Calculated properties

K$_4$P$_2$Zn (C222$_1$), +4.5% biaxial strain in (001), no Poisson relaxation; HSE06@PBE; theoretical minimum direct band gap: 1.518 eV
Li7Ag2N3 (R-3m), +5.4% shear strain between [1-100] and [0001]; DFT (PBEsol); theoretical minimum direct band gap: 1.130 eV
HNaO (R3m), strained +0.75% in shear between [0001] and [11$\bar{2}$0]; HSEsol; theoretical minimum direct band gap: 5.164 eV
zincblende Si$_{0.5}$Ge$_{0.5}$; DFT (r2SCAN); theoretical minimum direct band gap: 2.133 eV
1T-S$_2$Sn; hybrid DFT (HSE06); theoretical minimum direct band gap: 2.690 eV [expt.: smallest direct gap 2.88 eV (optical measurement)]
Hf2Ge3O10 (C2/m); HSE06@PBE; theoretical minimum direct band gap: 3.161 eV
HfGe2Si3N8 (C2), -3% biaxial strain in the (001) plane, other dimensions held; DFT (r2SCAN); theoretical minimum direct band gap: 2.465 eV
ordered GaSe$_{0.5}$S$_{0.5}$ (P6$_3$mc), +1% [1$\bar{1}$00] uniaxial strain; HSE06@PBE; theoretical minimum direct band gap: 1.891 eV
GaIn$_3$S$_2$Se$_2$ (P3m1); GW (G₀W₀@PBE); theoretical minimum direct band gap: 1.275 eV
O$_9$Pb$_3$Ti$_2$Zr (P4mm), +3% [110] uniaxial strain; r²SCAN0; theoretical minimum direct band gap: 4.814 eV
zincblende SZn; PBEsol+D3; theoretical minimum direct band gap: 2.201 eV [expt.: band gap 3.66 eV (β)]
GeO$_2$ (C2/c); HSE06@PBE; theoretical minimum direct band gap: 5.247 eV [expt.: GeO2 (rutile, P42/mnm): band gap 4.68 eV]
CaCl$_4$Sn (P4/nmm), external pressure of 1 GPa; rev-vdW-DF2; theoretical minimum direct band gap: 3.115 eV
Mg$_4$O$_8$PbSi (F$\bar{4}$3m); DFT (PBE); theoretical minimum direct band gap: 1.845 eV
ordered Cd$_{0.5}$Zn$_{0.5}$F$_2$ (Cmmm), ε = -3% along [100], all other strain components zero; DFT (LDA); theoretical minimum direct band gap: 2.896 eV
LaO$_3$Y (P$\bar{3}$m1), +1% (10$\bar{1}$0) biaxial strain; DFT (PBEsol); theoretical minimum direct band gap: 3.888 eV
GaAl5P3As3 (P3m1); PBE0@PBE; theoretical minimum direct band gap: 3.027 eV
Hf$_2$S$_{10}$SnZr$_2$ (P$\bar{3}$m1); DFT (PBEsol); theoretical minimum direct band gap: 1.419 eV
CrLiNaO$_4$ (Cmcm); hybrid DFT (HSE06); theoretical minimum direct band gap: 4.030 eV
Br$_3$ClO$_{10}$Pb$_6$W$_2$ (Amm2), -1% [001] uniaxial strain; HSE06@PBE; theoretical minimum direct band gap: 3.933 eV
S$_2$Se$_2$SiSn, two-dimensional crystal; DFT (PBEsol) (remark: doubtful: the gap is so narrow that the bands may be crossed or inverted); theoretical minimum direct band gap: 0.632 eV
AlInO$_3$ (R3c), +0.75% (0001) biaxial strain; HSE06@PBE; theoretical minimum direct band gap: 3.950 eV
F$_3$LiZn (Cmcm), external pressure of 4 GPa; DFT (PBE); theoretical minimum direct band gap: 4.681 eV
BrCsF$_2$In (Imm2); HSE06@PBE; theoretical minimum direct band gap: 4.198 eV
orthorhombic S$_2$Si (Ibam), external pressure of 2 GPa; hybrid DFT (HSE06); theoretical minimum direct band gap: 3.987 eV
O$_6$Sr$_2$TiZr (P4/mmm); PBE0; theoretical minimum direct band gap: 4.382 eV
ordered Ge$_{0.25}$Si$_{0.75}$O$_2$ (P2/m), -1.2% [100] uniaxial strain; DFT (PBE); theoretical minimum direct band gap: 3.459 eV
GaAl3O6 (Cm), +1.6% uniaxial strain along [001], other dimensions held; PW91; theoretical minimum direct band gap: 3.624 eV [expt.: GaAl3O6 (alloy, R-3c): band gap 7.88 eV (film, XPS energy-loss onset)]
O$_6$Pb$_2$TiZr (P4mm), +1.2% (001) biaxial strain; hybrid DFT (HSE06); theoretical minimum direct band gap: 3.286 eV
ordered MoSe$_{0.5}$Te$_{1.5}$, two-dimensional crystal; hybrid DFT (HSE06); theoretical minimum direct band gap: 1.644 eV
InGa3Al2As6 (P3m1), -1% biaxial strain in the (11-20) plane; HSE06@PBE; theoretical minimum direct band gap: 1.004 eV
Al4AsSb3 (I-42m), -2.4% biaxial strain in the (001) plane; DFT (PBEsol); theoretical minimum direct band gap: 1.019 eV